Simulation summary

| Crystal | Space group | Case | Method | Result | observed |
|---|---|---|---|---|---|
| LaAgOSe | I4₁md | at a pressure of 2 GPa | PBEsol | lattice constant a 4.675 Å; lattice constant c 13.95 Å; density 7.444 g/cm³; mean distance to the nearest neighbour 2.351 Å; shortest distance from La to its first shell of neighbours 2.279 Å; longest distance from La to its first shell of neighbours 2.279 Å | - |
| PtS2 | P-3m1 | +1.6% uniaxial strain along [1-100] | GFN1-xTB (tight binding) | volume 16.7 Å³/atom | unstrained PtS2 (P-3m1): volume 18.26 Å³/atom (diffraction) |
| InSe | - | two-dimensional structure | WC | theoretical smallest direct gap 1.734 eV | - |
| NbP | P-6m2 | - | PBE | formation energy -1.02 eV/atom | - |
| GaAl | R-3m | - | PBE | volume 17.6 Å³/atom | - |
| SrZn₂Sb₂ | P3̄m1 | ε_[112̄0] = -1.5%, uniaxial | RPBE | volume 29.1 Å³/atom | unstrained SrZn2Sb2 (P-3m1): volume 27.06 Å³/atom (diffraction) |
| IrCoAl₂ | P4/mmm | ε_[110] = +1%, uniaxial | rSCAN | density of states within about 0.2 eV of the Fermi level 0.195 states/eV per atom; mean Fermi velocity 6.806 10⁵ m/s; spin polarisation near the Fermi level 37.61 %; largest spin moment on one atom 0.571 μB | - |
| TiV | Pm3̄m | - | MEAM (force field) | bulk modulus 138 GPa | - |